First-principles data

We ran r²SCAN on Nb$_2$CoCu (I4/mmm) and found that its lattice constant a is 3.822 Å, its lattice constant c is 15.78 Å, its density is 8.886 g/cm³, its mean distance to the nearest neighbour is 2.572 Å, its shortest distance from Nb to its first shell of neighbours is 2.498 Å and its longest distance from Nb to its first shell of neighbours is 3.018 Å.
We ran r²SCAN on Zr3Co2Cu (P4/mmm) and found that its lattice constant a is 3.200 Å, its lattice constant c is 9.540 Å, its density is 7.737 g/cm³ and its mean distance to the nearest neighbour is 2.753 Å.
In experiments on C6F15P (R-3), a = 13.459, c = 10.811 Å (100 K, diffraction). When C$_6$F$_{15}$P (R-3) is calculated with HSE06+D3, the lattice constant a is 13.46 Å, the lattice constant c is 10.72 Å, the density is 2.297 g/cm³, the mean distance to the nearest neighbour is 1.366 Å, the shortest distance from C to its first shell of neighbours is 1.331 Å and the longest distance from C to its first shell of neighbours is 1.355 Å.
When HfTiO4 (Pbcn) is measured, the density is 7.21 g/cm³. We ran GGA-PBEsol on hafnium titanate (HfTiO$_4$) (P-42$_1$m) and found that its lattice constant a is 4.703 Å, its lattice constant c is 6.149 Å, its density is 7.088 g/cm³, its mean distance to the nearest neighbour is 1.969 Å, its shortest distance from Ti to its first shell of neighbours is 1.941 Å and its longest distance from Ti to its first shell of neighbours is 2.004 Å.
We ran r²SCAN on Ga2AsBi (I-42d) and found that its lattice constant a is 6.017 Å, its lattice constant c is 11.92 Å, its density is 6.517 g/cm³, its mean distance to the nearest neighbour is 2.542 Å, its shortest distance from Ga to its first shell of neighbours is 2.481 Å and its longest distance from Ga to its first shell of neighbours is 2.724 Å.
Experimentally, unstrained SnSe (orthorhombic distorted rock salt, Pnma) has a density of 6.18 g/cm³ (300 K). We ran r2SCAN+rVV10 on beta-tin monoselenide (uniaxial [001] strain of -1%) and found that its lattice constant a is 4.272 Å, its lattice constant b is 11.81 Å, its lattice constant c is 4.191 Å, its density is 6.209 g/cm³, its mean distance to the nearest neighbour is 2.708 Å and its shortest distance from Se to its first shell of neighbours is 2.708 Å.
When Nb$_3$Si$_5$C$_8$ (P3m1) (at p = 6 GPa) is calculated with r²SCAN, the lattice constant a is 3.154 Å, the lattice constant c is 21.39 Å, the density is 4.643 g/cm³, the mean distance to the nearest neighbour is 1.919 Å, the shortest distance from Nb to its first shell of neighbours is 2.016 Å and the longest distance from Nb to its first shell of neighbours is 2.190 Å.
Measurements on C11H13ClN2O (P-1) find a = 7.348, b = 8.642, c = 9.832 Å (single crystal, 296 K, single-crystal X-ray diffraction, on the paper's own axes). When C$_{11}$H$_{13}$ClN$_2$O (P-1) (uniaxial [100] strain of +0.5%) is calculated with HSE06+D3, the lattice constant a is 7.225 Å, the lattice constant b is 8.573 Å, the lattice constant c is 9.772 Å, the density is 1.385 g/cm³, the mean distance to the nearest neighbour is 1.155 Å and the shortest distance from O to its first shell of neighbours is 1.004 Å.
We ran r2SCAN+D3(BJ) on TiBrI$_2$ (Ama2) and found that its lattice constant a is 6.507 Å, its lattice constant b is 7.032 Å, its lattice constant c is 12.01 Å, its density is 4.613 g/cm³, its mean distance to the nearest neighbour is 2.688 Å and its shortest distance from I to its first shell of neighbours is 2.782 Å.
We ran r²SCAN on Hf$_3$TaSiGe (C2) and found that its lattice constant a is 5.212 Å, its lattice constant b is 9.211 Å, its lattice constant c is 5.216 Å, its density is 12.50 g/cm³ and its mean distance to the nearest neighbour is 2.705 Å.
When Sc2CoGaGe (C2/m) (-4.5% uniaxial strain along [100]) is calculated with r²SCAN, the lattice constant a is 9.366 Å, the lattice constant b is 4.043 Å, the lattice constant c is 9.750 Å, the density is 5.777 g/cm³, the mean distance to the nearest neighbour is 2.487 Å and the shortest distance from Co to its first shell of neighbours is 2.358 Å.
We ran r²SCAN on In$_4$N$_3$P (Cm) and found that its lattice constant a is 12.01 Å, its lattice constant b is 7.387 Å, its lattice constant c is 8.788 Å, its density is 6.194 g/cm³, its mean distance to the nearest neighbour is 2.219 Å and its β of the conventional cell is 132.9 °.
We ran HSE on Cs$_2$CdS$_2$ (Ibam) and found that its lattice constant a is 7.487 Å, its lattice constant b is 13.97 Å, its lattice constant c is 6.787 Å, its density is 4.138 g/cm³ and its mean distance to the nearest neighbour is 2.973 Å.
When C5H8Te3 (C2/c) (at 4 GPa) is calculated with HSE06+D3, the lattice constant a is 10.88 Å, the lattice constant b is 8.150 Å, the lattice constant c is 8.965 Å, the density is 3.887 g/cm³, the mean distance to the nearest neighbour is 1.323 Å and the shortest distance from Te to its first shell of neighbours is 2.014 Å.
We ran HSE06+D3 on Ga$_4$Al$_4$Se$_7$S (P3m1) (at p = 3 GPa) and found that its lattice constant a is 3.665 Å, its lattice constant c is 31.04 Å, its density is 4.468 g/cm³, its mean distance to the nearest neighbour is 2.407 Å, its shortest distance from Se to its first shell of neighbours is 2.408 Å and its longest distance from Se to its first shell of neighbours is 2.427 Å.
We ran r²SCAN on NiSiP2 (P-4m2) (-1% biaxial strain in the (001) plane) and found that its lattice constant a is 3.437 Å, its lattice constant c is 5.573 Å, its density is 3.752 g/cm³, its mean distance to the nearest neighbour is 2.200 Å, its shortest distance from Ni to its first shell of neighbours is 2.188 Å and its longest distance from Ni to its first shell of neighbours is 2.188 Å.
We ran r²SCAN on Nb$_3$MoAs$_6$ (Cm) and found that its lattice constant a is 13.69 Å, its lattice constant b is 3.349 Å, its lattice constant c is 9.910 Å, its density is 7.269 g/cm³, its mean distance to the nearest neighbour is 2.552 Å and its β of the conventional cell is 124.1 °.
When Pd$_3$Co (P6$_3$/mmc) is calculated with GGA-PBEsol, the lattice constant a is 5.383 Å, the lattice constant c is 4.381 Å, the density is 11.43 g/cm³, the mean distance to the nearest neighbour is 2.650 Å, the shortest distance from Pd to its first shell of neighbours is 2.644 Å and the longest distance from Pd to its first shell of neighbours is 2.739 Å.
When NbO2 (I41/a) is measured, a = 4.837 Å (tetragonal, subcell; superstructure a is 2√2 times larger, X-ray and electron diffraction) and the density is 5.9 g/cm³ (tetragonal, theoretical density). We ran HSE on body-centered tetragonal niobium dioxide (I4$_1$/a) and found that its lattice constant a is 13.71 Å, its lattice constant c is 5.936 Å, its density is 5.946 g/cm³, its mean distance to the nearest neighbour is 1.947 Å, its shortest distance from Nb to its first shell of neighbours is 1.913 Å and its longest distance from Nb to its first shell of neighbours is 2.166 Å.
We ran r²SCAN on ZrPtAl (P-62m) (uniaxial [1-100] strain of -2%) and found that its lattice constant a is 6.718 Å, its lattice constant c is 4.030 Å, its density is 9.825 g/cm³, its mean distance to the nearest neighbour is 2.659 Å, its shortest distance from Al to its first shell of neighbours is 2.578 Å and its longest distance from Al to its first shell of neighbours is 3.183 Å.
When BeSiN2 (Pna21) is measured, a = 2.869, c = 4.668 Å (mean value; basic cell, superstructure ignored, on the paper's own axes). When unstrained BeSiN2 (Pna21) is measured, the density is 3.24 g/cm³ (298 K, X-ray). We ran GGA-PBEsol on orthorhombic BeSiN2 (Pna21) (-0.8% uniaxial strain along [010]) and found that its lattice constant a is 4.985 Å, its lattice constant b is 5.698 Å, its lattice constant c is 4.680 Å, its density is 3.253 g/cm³, its mean distance to the nearest neighbour is 1.743 Å and its shortest distance from N to its first shell of neighbours is 1.740 Å.
When RbCO (I4/mmm) is calculated with r²SCAN, the lattice constant a is 4.130 Å, the lattice constant c is 13.02 Å, the density is 3.395 g/cm³ and the mean distance to the nearest neighbour is 1.771 Å.
In the lab, unstrained NaCoO2 (rhombohedral layered, R-3m) shows a = 2.888, c = 15.599 Å (300 K, hexagonal setting, powder XRD). When O3-sodium cobalt oxide (uniaxial [1-100] strain of +1%) is calculated with GGA-PBEsol, the lattice constant a is 2.910 Å, the lattice constant c is 15.34 Å, the density is 5.074 g/cm³, the mean distance to the nearest neighbour is 2.023 Å, the shortest distance from Co to its first shell of neighbours is 1.926 Å and the longest distance from Co to its first shell of neighbours is 1.935 Å.
When Mg$_6$LaSc (P4/mmm) is calculated with r²SCAN, the lattice constant a is 5.147 Å, the lattice constant c is 7.378 Å, the density is 2.801 g/cm³ and the mean distance to the nearest neighbour is 3.128 Å.
We ran r²SCAN on Ga5N2P2As (Imm2) (-1% uniaxial strain along [010]) and found that its lattice constant a is 3.653 Å, its lattice constant b is 3.616 Å, its lattice constant c is 25.09 Å, its density is 5.145 g/cm³, its mean distance to the nearest neighbour is 2.182 Å and its shortest distance from P to its first shell of neighbours is 2.302 Å.
When Gd$_4$BiSbS$_4$ (P4/mmm) is calculated with GGA-PBEsol, the lattice constant a is 4.392 Å, the lattice constant c is 13.68 Å, the density is 6.845 g/cm³ and the mean distance to the nearest neighbour is 2.851 Å.
We ran HSE on AcLaTl$_2$Te$_3$Se (C2/m) (ε$_{biax}$ = +1% in the (001) plane) and found that its lattice constant a is 16.36 Å, its lattice constant b is 9.437 Å, its lattice constant c is 9.724 Å, its density is 6.639 g/cm³, its mean distance to the nearest neighbour is 3.239 Å and its shortest distance from Te to its first shell of neighbours is 3.250 Å.
When C$_6$H$_5$N$_3$OS (P2$_1$) (at p = 6 GPa) is calculated with rVV10, the lattice constant a is 7.482 Å, the lattice constant b is 3.336 Å, the lattice constant c is 10.99 Å, the density is 2.042 g/cm³ and the mean distance to the nearest neighbour is 1.226 Å.
When WMoSSe$_3$ (Pm) (uniaxial [010] strain of -1.6%) is calculated with r2SCAN+D3(BJ), the lattice constant a is 5.677 Å, the lattice constant b is 3.215 Å, the lattice constant c is 12.93 Å, the density is 7.720 g/cm³, the mean distance to the nearest neighbour is 2.460 Å and the shortest distance from Mo to its first shell of neighbours is 2.401 Å.
As measured, unstrained Ta2CS2 (3-layer polytype, R-3m) has a = 3.276, c = 25.62 Å (powder). We ran r2SCAN+D3(BJ) on 3R-Ta2CS2 (R-3m) (+1% biaxial strain in the (0001) plane) and found that its lattice constant a is 3.306 Å, its lattice constant c is 25.38 Å, its density is 9.081 g/cm³, its mean distance to the nearest neighbour is 2.337 Å, its shortest distance from C to its first shell of neighbours is 2.240 Å and its longest distance from C to its first shell of neighbours is 2.240 Å.
Experimentally, MgB4 (Pnma) has a = 5.464, b = 4.428, c = 7.472 Å (diffraction, on the paper's own axes) and a density of 2.495 g/cm³ (pycnometry). We ran HSE on magnesium tetraboride (MgB$_4$) (Pnma) and found that its lattice constant a is 5.450 Å, its lattice constant b is 4.373 Å, its lattice constant c is 7.406 Å, its density is 2.542 g/cm³, its mean distance to the nearest neighbour is 1.832 Å and its shortest distance from B to its first shell of neighbours is 1.680 Å.
We ran r²SCAN on TaNb$_5$Mo$_6$ (Immm) (ε$_{biax}$ = -3% in the (100) plane) and found that its lattice constant a is 4.711 Å, its lattice constant b is 6.250 Å, its lattice constant c is 13.24 Å, its density is 10.40 g/cm³, its mean distance to the nearest neighbour is 2.700 Å and its shortest distance from Ta to its first shell of neighbours is 2.709 Å.